Computed values

| Crystal | Space group | Case | Method | Remark | Electron affinity [eV] | experiment |
|---|---|---|---|---|---|---|
| ZrSnS4 | Imma | (110) surface, 7.6 Å film | GGA-PBEsol | - | 5.21 | - |
| BiSbSeTe2 | Pm, #6 | 2D slab, 1 layer | PBE+D3(BJ) | doubtful | 4.29 | - |
| AgLi3PCl | R3m, #160 | (11-20) facet, 14.2 Å film | GGA-PBEsol | - | 2.83 | - |
| Mn2SeTe | R3m, #160 | (11-20) facet, 8.5 Å film | r²SCAN | not the ground state | 4.42 | - |
| AlIn2P2As | P3m1, #156 | (11-20) facet, 8.2 Å film | SCAN | - | 3.98 | - |
| TlBS3 | P21/c, #14 | (010) facet, 11.8 Å film | HSE06@PBE | - | 2.49 | - |
| Y2GaInN4 | R-3m | (11-20) surface, 8.4 Å film | revPBE | - | 2.49 | - |
| AlTlBr4 | C2/m, #12 | 2D slab, 2 layers | PBE0@PBE | - | 3.33 | - |
| Ge2SSe | P21/m, #11 | 2D slab, 1 layer | r²SCAN | - | 3.25 | - |
| ZnHgSTe | R3m | (11-20) surface, 4.3 Å film | PBE+D3 | - | 3.38 | - |
| B1 calcium monoselenide | - | (110) facet, 6.3 Å film | GGA-PBE | - | 2.83 | CaSe (Fm-3m): electron affinity 2.32 eV (temperature dependence of conductivity and thermionic emission) |
| Bi3SbTe6 | - | 2D slab | PBE0@PBE | - | 4.07 | - |
| Sb2SeTe2 | R3m, #160 | 2D slab, 3 layers | r2SCAN+rVV10 | doubtful | 4.00 | - |
| Ga2AsSb | P3m1 | (11-20) surface, 4.2 Å film | HSE06+D4 | - | 3.53 | - |
| zinc-blende ZnS | - | (110) facet, 3.9 Å film | LAK | - | 2.99 | electron affinity 3.8 eV ((110) face, photoemission ionisation energy minus band gap) |
| alpha-HGaO2 | Pnma | (010) surface, 7.4 Å film | GGA-PBEsol | - | 4.08 | - |
| wurtzite indium(III) antimonide | P63mc, #186 | (11-20) facet, 9.4 Å film | LDA | - | 4.03 | InSb (F-43m): electron affinity 4.59 eV (300 K) |
| epsilon-iron monosilicide | - | (001) facet, 4.5 Å film | rev-vdW-DF2 | doubtful | 4.77 | - |
| monoclinic zirconium oxide | P21/c, #14 | (010) facet, 10.4 Å film | LDA | - | 1.77 | ZrO2 (phase not stated): electron affinity 2.4 eV |
| 6R-lead diiodide | - | 2D slab, 4 layers | LDA | - | 4.27 | - |
| gallium(III) phosphide | - | (110) facet, 9.7 Å film | revPBE | - | 4.14 | electron affinity 3.45 eV (single crystal, (110) face, cleaved surface, approximate preliminary value, photoemission) |
| CuPt-ordered InGaP2 | R3m | (11-20) surface, 8.0 Å film | PBEsol+D3(BJ) | - | 4.08 | - |
| AlSc5N6 | C2/m, #12 | (100) facet, 19.9 Å film | HSE06+D3(BJ) | - | 2.80 | - |
| SnPb2Se2Te | Imm2, #44 | (100) facet, 8.7 Å film | r²SCAN | - | 3.78 | - |